According to HSE, Ti3TaIn2 in P4/mmm (P = 5 GPa) (remark: without LO-TO splitting) has a maximum zone-center phonon frequency (no LO-TO splitting) of 268 cm-1.

At the r²SCAN level, Ca2Mg3InZn4 in C222 shows a cell volume per atom of 22.2 Å³ per atom.

At the r²SCAN level, InGaAsBi in P-4m2 (using the InGaAsSb cell parameters) (remark: without LO-TO splitting) shows a maximum zone-center phonon frequency (no LO-TO splitting) of 238 cm-1.

At the HSE12s level, Ti4SiSn in C2/m shows a calculated E_gap of 0.00 eV.

According to r²SCAN+D3(BJ)-ATM+SOC, WRu2In in P4/mmm has a cell volume per atom of 15.6 Å³ per atom.

At the r²SCAN level, Li2AgAsS4 in I-42m (+3% biaxial strain in the (100) plane) shows a cell volume per atom of 21.3 Å³ per atom.

At the BEEF-vdW level, ordered Hg0.6Zn0.4Te in I-4m2 (uniaxial strain ∥ [001]: +2.4%, transverse dimensions constant) (remark: doubtful: the differences between the cells may be largely numerical noise or rounding; without LO-TO splitting) shows a maximum zone-center phonon frequency (no LO-TO splitting) of 163 cm-1.

At the r²SCAN+D3(BJ) level, BSeF in P3m1 shows a lowest Γ-point phonon frequency excluding acoustic modes (imaginary reported as negative) of 211.7 cm-1, a mean phonon thermal conductivity κph at a temperature of 300 K of 16.13 W/m·K, a lattice thermal conductivity perpendicular to the c axis at 300 K of 23.40 W/m·K and a direction-averaged lattice contribution to the thermal conductivity at 300 K with every element isotopically pure of 16.57 W/m·K.

At the vdW-DF3-opt2 level, InB2P2Sb in P3m1 shows a density of electronic states g(E) within roughly 0.2 eV on either side of the Fermi level of 0.158 states/eV per atom.

At the r²SCAN+rVV10 level, ordered PbS0.4Se0.4Te0.2 in R3m shows a cell volume per atom of 28.8 Å³ per atom.

At the GGA-PBEsol level, CuSn4 in Ccce shows a lattice parameter a of 6.290 Å, a unit-cell edge length b of 11.82 Å, a unit-cell edge length c of 6.280 Å, a volumetric mass density of 7.661 g/cm3, an average nearest-neighbor distance of 2.754 Å and a shortest bond length from Cu to its first coordination sphere of 2.754 Å.

At the r²SCAN level, MgRh2CuB in P4/mmm (using the MgRh2PtB cell parameters) shows an average nearest-neighbor distance of 2.218 Å and an average nearest-neighbor distance at the 2-coordinate Cu site of 2.054 Å.

At the r²SCAN+rVV10 level, ordered Ge0.5Sn0.5S0.75Te0.25 in Amm2 (remark: without LO-TO splitting) shows a maximum zone-center phonon frequency (no LO-TO splitting) of 298 cm-1.

At the GGA-PBEsol level, La2RuGe in Amm2 shows a bulk elastic modulus of 69 GPa.

According to r²SCAN+SOC, CdInGaSe2Te2 in C2 (ε_[001] = +1.2%, uniaxial) has a cell volume per atom of 31.6 Å³ per atom.

According to vdW-DF2, ordered CdSe0.25S0.75 in P-43m has a cell volume per atom of 29.0 Å³ per atom.

At the HSE06+BSE level, B5N4P in I-4 shows a refractive index at 589 nm including excitonic effects of 2.401.

At the r²SCAN level, Zr5In in P-62m shows a ΔHf of -0.15 eV/atom.

According to GGA-PBEsol, BaCu2GeSe4 in I222 ((001) in-plane biaxial strain of +0.75%) has a calculated E_gap of 0.00 eV. Experiment gives unstrained BaCu2GeSe4 (P31) a band gap of 1.91 eV (powder, optical).

At the GGA-PBEsol level, strontium orthogermanate (Sr2GeO4) in I4/mmm ((001) in-plane biaxial strain of +0.5%) shows a lowest Γ-point phonon frequency excluding acoustic modes (imaginary reported as negative) of 125.0 cm-1, a mean phonon thermal conductivity κph at a temperature of 300 K of 7.522 W/m·K, a lattice thermal conductivity perpendicular to the c axis at 300 K of 7.788 W/m·K, a phonon thermal conductivity along the c-axis at 300 K of 6.989 W/m·K and a direction-averaged lattice contribution to the thermal conductivity at 300 K with every element isotopically pure of 7.556 W/m·K.

According to PET-MAD-S 1.6 (machine-learned potential), CGeSi8 in R3m has a lowest Γ-point phonon frequency excluding acoustic modes (imaginary reported as negative) of 73.61 cm-1.

According to DFT-LDA, ordered Mg0.25Cd0.75Te0.75Se0.25 in Pm has a reciprocal of the direction-averaged inverse hole effective mass of 0.240 mₑ.

According to GGA-PBEsol, Ag2CO3 in P21/m (-1.5% biaxial strain in the (010) plane) has a total energy per atom referenced to zero strain of 1.606 meV/atom and a direction-averaged in-plane stress σip (positive for tension) of -1.407 GPa.

At the DD-RSH-CAM level, RbKMg2As2 in P4mm shows a calculated E_gap of 2.01 eV.

According to rev-vdW-DF2, La2Rh4NiPdB2 in I4/mmm (ε_[001] = +1.5%, uniaxial) has a density of electronic states g(E) within roughly 0.2 eV on either side of the Fermi level of 0.188 states/eV per atom.

According to r²SCAN, HfPt2 in I4/mmm (remark: without LO-TO splitting) has a maximum zone-center phonon frequency (no LO-TO splitting) of 155 cm-1.

According to MS-B86bl, Mn3ZnC in Pm-3m (+2.4% biaxial strain in the (110) plane, other dimensions held) has a density of electronic states g(E) within roughly 0.2 eV on either side of the Fermi level of 0.419 states/eV per atom, a near-EF spin polarization of -14.55 %, a maximum atom-resolved spin moment of 3.374 Bohr magnetons and a direction-averaged in-plane stress σip (positive for tension) of 6.274 GPa. In experiments on unstrained Mn3ZnC (Pm-3m), the ordered moment is 1.3 μB (powder, for Mn, 295 K, neutron diffraction).

According to DFT-LDA, IrO3 in R-3c (remark: doubtful: it includes the strain energy of another functional's geometry) has a ΔHf of -0.97 eV/atom.

According to PET-OMat-S (machine-learned potential), PbSi3Ge8 in P1 has a ΔHf of 0.09 eV/atom.

According to PET-OMat-S (machine-learned potential), VCoSi in F-43m ((001) in-plane biaxial strain of +2.4%) has a total energy per atom referenced to zero strain of 15.49 meV/atom and a direction-averaged in-plane stress σip (positive for tension) of 7.714 GPa.

At the GGA-PBEsol level, ordered PbGe0.5Si0.5 in P3m1 (using the Sn2GeSi cell parameters) shows a density of electronic states g(E) within roughly 0.2 eV on either side of the Fermi level of 0.296 states/eV per atom.

At the MACE-MPA-0 (machine-learned potential) level, IrGe2 in Fm-3m shows a lowest Γ-point phonon frequency excluding acoustic modes (imaginary reported as negative) of 153.9 cm-1.